When cubic Tl₂SnCl₆ (Fm3̄m) (+1.5% equibiaxial strain in (001)) is calculated with HSE06@PBE, the computed minimum direct band gap is 3.646 eV.
When rhombohedral GaAsO₃ (R3m) is calculated with PBEsol0+SOC, the computed minimum direct band gap is 6.385 eV.
We ran HSE06+D3 on SiSe2 (Ibam) (+1.5% uniaxial strain along [100]) and found that its computed minimum direct band gap is 3.214 eV and its hole effective mass mh* harmonically averaged over directions is 1.447 m_e.
We ran vdW-DF-C09 on trigonal ScBi₃Sb₂Te₉ (P3m1) and found that its computed minimum direct band gap is 0.403 eV.
When orthorhombic GaSc₂N₃ (Cmcm) (ordering with Cmcm symmetry, 44% of pairs unlike) is calculated with HSE06, the computed minimum direct band gap is 2.480 eV.
When H5NCl2 (Imm2) (+3.6% shear strain between [010] and [001]) is calculated with HLE17, the computed minimum direct band gap is 6.819 eV.
When trigonal Li₂HfF₆ (P3̄1m) (at a pressure of 3 GPa) is calculated with rev-vdW-DF2, the computed minimum direct band gap is 7.906 eV.
We ran MS1 on rhombohedral Ga₄B₃As₇ (R3m) (+2% biaxial (0001) strain at constant perpendicular cell length) and found that its computed minimum direct band gap is 0.467 eV.
When trigonal InYAl₂N₄ (P3m1) (+3% equibiaxial strain in (0001)) is calculated with M06-2X, the computed minimum direct band gap is 5.100 eV.
We ran HSE06 on ScInPbI6 (P312) and found that its computed minimum direct band gap is 2.742 eV and its hole effective mass mh* harmonically averaged over directions is 1.207 m_e.
We ran LC-ωPBE on triclinic C₅H₆N₂O₄ (P1̄) and found that its computed minimum direct band gap is 10.87 eV.
We ran r²SCAN on orthorhombic SrCa₃S₄ (Cmmm) and found that its computed minimum direct band gap is 2.822 eV.
We ran r²SCAN on CdI2-type SiS₂ (P3̄m1) (shear strain of +4.5% between the [0001] and [11̄00] directions) and found that its computed minimum direct band gap is 2.310 eV.
As measured, unstrained YVO4 (I41/amd) has an optical gap of 4.0 eV (absorption edge, approximate). When scheelite-type YVO₄ (I4₁/a) (+2.4% biaxial (100) strain at constant perpendicular cell length) is calculated with OFR2, the computed minimum direct band gap is 2.945 eV.
We ran HSE06 on orthorhombic LaCu₂BiO₂Se₂ (Cmm2) (in the LaCu₂BiO₂Te₂ lattice) and found that its computed minimum direct band gap is 1.189 eV and its median optical transition energy is 4.858 eV.
When V2WO8 (Cmm2) is calculated with LAK, the computed minimum direct band gap is 1.911 eV.
When IrAsTe (Pmn21) is calculated with PBE0-1/3, the computed minimum direct band gap is 3.232 eV.
When triclinic C₆H₄ClNO₂ (P1̄) (at a pressure of 1.5 GPa) is calculated with HSE06+D3, the computed minimum direct band gap is 4.532 eV.
When monoclinic PtSnSe₃ (C2/m) is calculated with r²SCAN+rVV10, the computed minimum direct band gap is 1.037 eV.
We ran PBE0 on orthorhombic FeGa₂ (Fddd) and found that its computed minimum direct band gap is 1.793 eV.
In the lab, Si (phase not stated) shows a smallest direct gap of 3.4 eV (4.2 K, at the Γ point). We ran GW (G0W0@PBE) on monoclinic Si (C2/m) and found that its computed minimum direct band gap is 1.048 eV.
When K3SeO4F (I4/mcm) is calculated with HSE06, the computed minimum direct band gap is 6.257 eV.
We ran HSE06 on orthorhombic ZnSnAsP (I2₁2₁2₁) (+1.2% uniaxial deformation along [100]) and found that its computed minimum direct band gap is 1.129 eV, its hole effective mass mh* harmonically averaged over directions is 0.170 m_e, its E(ε) − E(0) is 0.677 meV per atom and its applied uniaxial stress (σ > 0 for tension) is 0.830 GPa.
In experiments on GeO2 (rutile, P42/mnm), the band gap is 4.68 eV (10 K, optical absorption). We ran revM06 on GeO2 (Pa-3) and found that its computed minimum direct band gap is 5.428 eV.
When orthorhombic BaScAuTe₃ (Cmcm) (-2.4% equibiaxial strain in (001)) is calculated with revPBE0, the computed minimum direct band gap is 1.765 eV.
When orthorhombic BaCu₂TiS₄ (I222) (at a pressure of 1.5 GPa) is calculated with HSE06, the computed minimum direct band gap is 1.581 eV and the hole effective mass mh* harmonically averaged over directions is 0.474 m_e.
Experiment gives Sc2O3 (Ia-3) at ambient pressure an optical gap of 5.65 eV (polycrystal, Tauc analysis of the UV absorption edge). When B-type Sc₂O₃ (C2/m) (at a pressure of 3 GPa) is calculated with HSE06, the computed minimum direct band gap is 5.596 eV.
We ran HISS on monoclinic Ti₂PtSe₆ (C2/m) (at a pressure of 1.5 GPa) (remark: doubtful) and found that its computed minimum direct band gap is 0.358 eV.
We ran HSE06+D3 on triclinic C₆H₆N₄O₂ (P1̄) (+3% equibiaxial strain in (001)) and found that its computed minimum direct band gap is 4.070 eV, its E(ε) − E(0) is 1.078 meV per atom and its mean in-plane stress σ∥ (positive = tensile) is 0.755 GPa.
When rhombohedral RbYbO₂ (R3̄m) is calculated with HSE06 (remark: 4f levels left out), the computed minimum direct band gap is 5.363 eV.
We ran HSE06 on Ruddlesden–Popper Li₂SrNb₂O₇ (I4/mmm) (+0.5% equibiaxial strain in (001)) and found that its computed minimum direct band gap is 3.496 eV, its E(ε) − E(0) is 0.581 meV per atom and its mean in-plane stress σ∥ (positive = tensile) is 1.730 GPa.
We ran revTPSS on Cs2InSb (P21/m) (-0.5% uniaxial strain along [010]) and found that its computed minimum direct band gap is 0.446 eV.